Simulation summary

formula; symmetry; case; theory; remark; result; measured
C2GeSi7; Imm2; -; PET-OMAD-S (machine-learned potential); without LO-TO splitting; top zone-centre optical mode 621 cm^-1; -
magnesium cadmium aluminum oxide (MgCdAl4O8); F-43m; -; r2SCAN+D3(BJ); -; CBM effective mass 0.37 m_0; -
Ag; -; -; SCC-DFTB (tight binding); -; cell volume per atom 19.3 Å3/atom; volume = 17.05 Å³/atom (293 K, diffraction)
magnesium nickel oxide (Mg5NiO6); C2/m; -; rigid-ion Morse (force field); -; cell volume per atom 9.5 Å3/atom; -
CoBa2SbO6; Fm-3m; -; r2SCAN-L; not the ground state; net spin moment 0.40 Bohr magnetons per atom; -
skutterudite IrSb3; -; -2.4% biaxial strain parallel to (111); optB88-vdW; doubtful: the gap is so narrow that the bands may be crossed or inverted; computed electronic band gap 0.07 eV; -
Cd2SSe; Pmc21; -; GGA-PBEsol; -; "minimum optical phonon frequency ω_min at the Γ point (imaginary modes negative) 34.53 cm^-1; mean phonon thermal conductivity κph at a temperature of 300 K 7.758 W m-1 K-1; orientation-averaged phonon thermal conductivity at room temperature for isotopically pure material 7.932 W m-1 K-1"; -
wurtzite CdS; P63mc; +1% uniaxial strain along [0001]; GGA-PBEsol; -; "strain energy per atom 0.509 meV/atom; tension-positive uniaxial stress 0.668 GPa"; -
palmierite-type Nb2Ba3O8; R-3m; -0.8% biaxial strain parallel to (0001); GGA-PBEsol; -; "minimum optical phonon frequency ω_min at the Γ point (imaginary modes negative) -57.08 cm^-1; mean clamped-ion dielectric constant 3.915; long-wavelength index of refraction (isotropic average) 1.979; refractive index difference ne − no 0.033"; -
tetragonal YOF; -; strained +4.5% in shear between [110] and [001]; r²SCAN; -; "strain energy per atom 3.079 meV/atom; shearing stress (τ) 1.636 GPa"; -
In2Al3N5; R-3m; -; r²SCAN; -; computed electronic band gap 2.93 eV; -
CuAu-ordered InCuS2; P-4m2; +3% biaxial strain parallel to (110); LDA; -; minimum optical phonon frequency ω_min at the Γ point (imaginary modes negative) 68.02 cm^-1; -